DFT results

HSE12 predicts that a neutral vacant calcium site (Va(Ca)) in CaYAgCu (space group F4̄3m) (supercell size: 32 atoms) has a density of states within about 0.4 eV of the Fermi level of 0.602 states/eV per atom. GGA-PBEsol gives Y2Zn4GaAl3 (space group P-4m2) a density of states within about 0.4 eV of the Fermi level of 0.273 states/eV per atom. HSE gives a cobalt substitutional on rhodium (Co(Rh)) in YRhAl₄Ge₂ (space group R3̄m) (1 in every 4 substituted) a density of states within about 0.4 eV of the Fermi level of 0.215 states/eV per atom. vdW-DF-C09 gives LuFe₄Al₈ (space group I4/mmm) a density of states within about 0.4 eV of the Fermi level of 0.594 states/eV per atom, a spin polarisation near the Fermi level of -25.67 % and a largest spin moment on one atom of 1.412 μB. Measurements on it find an ordered moment of 1.3 μB (for Fe).